Calculations on N5O2Ta2Y3 [I4/mmm] with GGA-PBEsol yield a volume of 13.1 Å³/atom.
Calculations on CoNiSi2 [P2_1] ([010]–[001] shear strain: +5.4%) with PET-OMat-S (machine-learned potential) yield an energy relative to the unstrained cell of 8.989 meV/atom and a shear stress of 4.731 GPa.
In the lab, unstrained Al2Te3 (phase not stated) shows a band gap of 2.4 eV. Calculations on Al2Te3 [Imm2] (lattice fixed to that of Ga2Te3) with PBEsol+D3 yield a calculated band gap of 0.67 eV.
With optB86b-vdW, we obtain for AlNiZn2 [P6_3/mmc] (lattice fixed to that of PtZn2Al) a density of states within about 0.2 eV of the Fermi level of 0.280 states/eV per atom.
Calculations on La2S2Te [Immm] with GGA-PBEsol yield a volume of 34.8 Å³/atom.
With r²SCAN+rVV10, we obtain for Ge2Hf2Pd4Si2Zr [Immm] a volume of 16.2 Å³/atom.
With PBEsol+D3(BJ), we obtain for C14H14N4S6 [P-1] a calculated smallest direct gap of 0.270 eV.
Calculations on CoIrMgSn [F-43m] with WC yield a density of states within about 0.2 eV of the Fermi level of 0.509 states/eV per atom, a mean Fermi velocity of 3.520 10⁵ m/s, a spin polarisation near the Fermi level of 35.55 % and a largest spin moment on one atom of 0.287 μB.
With GGA-PBEsol, we obtain for Au2Pd6V [C2/m] a volume of 14.8 Å³/atom.
Calculations on Al3N9OSi5 [Pbcm] with HSE yield a density of 3.290 g/cm³, a mean distance to the nearest neighbour of 1.722 Å, a lattice constant a of 4.711 Å, a lattice constant b of 15.82 Å, a lattice constant c of 9.844 Å and a mean distance from the Al site to its 6 nearest neighbours of 2.199 Å.
Calculations on LaMnSn2Ti [I-4m2] with PBEsol+SOC (remark: doubtful) yield a net moment of 0.38 μB/atom.
Calculations on CoNi4 [I4/m] with r²SCAN yield a net moment of 0.95 μB/atom.
With OFR2, we obtain for Ba3CaRu2S9 [P-3m1] an energy of formation of -1.19 eV/atom.
With WC, we obtain for H4Pb [C2/c] (at p = 2 GPa) (remark: doubtful) a hole mass (harmonic mean over directions) of 0.880 m_e.
Calculations on CaHfN2 [I41/amd] with r²SCAN yield a mean electron mass of 0.18 m_e.
With r²SCAN+rVV10, we obtain for MoO3 [Cmcm] (+2% strain along the [100] axis, no transverse cell relaxation) a mean distance to the nearest neighbour of 1.801 Å, a shortest distance from O to its first shell of neighbours of 1.668 Å and a longest distance from O to its first shell of neighbours of 1.938 Å.
With MS-B86bl, we obtain for NbPt [P4/nmm] (lattice fixed to that of NbCu) a density of states within about 0.2 eV of the Fermi level of 0.611 states/eV per atom.
As measured, AlCTa2 (P63/mmc) has a bulk modulus of 251 GPa (by compression in a diamond-anvil cell). Calculations on AlCTa2 MAX phase [P6_3/mmc] with PET-MAD-S 1.6 (machine-learned potential) yield a bulk modulus of 156 GPa.
Calculations on NiPd2Rh7 [C2] ((001) plane strained biaxially by +0.8%) with GGA-PBEsol yield a lattice constant a of 4.653 Å, a lattice constant b of 13.47 Å, a lattice constant c of 4.601 Å, a density of 12.12 g/cm³, a mean distance to the nearest neighbour of 2.630 Å and a shortest distance from Ni to its first shell of neighbours of 2.621 Å.
With v2-sregTM, we obtain for CrGaPt2 [P4/mmm] a density of states within about 0.4 eV of the Fermi level of 0.383 states/eV per atom and a largest spin moment on one atom of 3.387 μB.
Calculations on TiMo3W2PtIr [Pm] with r²SCAN+SOC (remark: doubtful: it includes the strain energy of another functional's geometry) yield an energy of formation of -0.20 eV/atom.
With PBEsol0, we obtain for Ag2GeMgSe4 [I-42m] a calculated band gap of 1.69 eV.
Calculations on CrCuGa2Ir2Ti2 [P-4m2] (P-4m2 site ordering, fraction of unlike pairs = 100%) with r²SCAN yield a density of states within about 0.4 eV of the Fermi level of 0.456 states/eV per atom, a spin polarisation near the Fermi level of -7.50 % and a largest spin moment on one atom of 2.591 μB.
Calculations on MgSe4TeZn4 [Imm2] with PET-MAD-S 1.6+D3(BJ) (machine-learned potential) yield a lowest optical phonon at the zone centre (negative if imaginary) of 45.71 cm⁻¹.
With r²SCAN+rVV10, we obtain for MoPt2Se5Te [Cm] (+1.5% uniaxial strain along [010]) a longest distance from Mo to its first shell of neighbours of 3.071 Å and a mean transverse strain of -0.451 %.
When O3SnSr (orthorhombic, Pnma) at ambient pressure is measured, the optical gap is 3.88 eV (powder, UV-Vis reflectance). Calculations on O3SnSr [Imma] (at p = 7.5 GPa) with LC-ωPBE yield a calculated band gap of 9.61 eV.
Calculations on Ag2Cu4Pt3Sn3 [P3m1] with GGA-PBEsol yield a density of 12.32 g/cm³, a mean distance to the nearest neighbour of 2.615 Å, a lattice constant a of 4.485 Å, a lattice constant c of 10.92 Å and a mean distance from the Pt site to its 14 nearest neighbours of 2.978 Å.
Calculations on In2AlGa3Se6 [P1] (P1 order) with MACE-MPA-0 (machine-learned potential) (remark: doubtful: it includes the strain energy of another functional's geometry) yield an energy of formation of -0.53 eV/atom.
With MN15-L, we obtain for SeTeV [P3m1] a density of states within about 0.2 eV of the Fermi level of 0.631 states/eV per atom, a spin polarisation near the Fermi level of 80.03 % and a largest spin moment on one atom of 1.778 μB.
With PET-MAD-S 1.6 (machine-learned potential), we obtain for BaAu4Sb2 [R-3m] a volume of 24.9 Å³/atom.
With CHGNet 0.3.0 (machine-learned potential), we obtain for B3C2Gd2 [Cmmm] (uniaxial strain ∥ [001]: +1.5%) a volume of 12.4 Å³/atom.
With optB88-vdW, we obtain for Li2Nb2SSe3 [P3m1] a calculated smallest direct gap of 1.197 eV.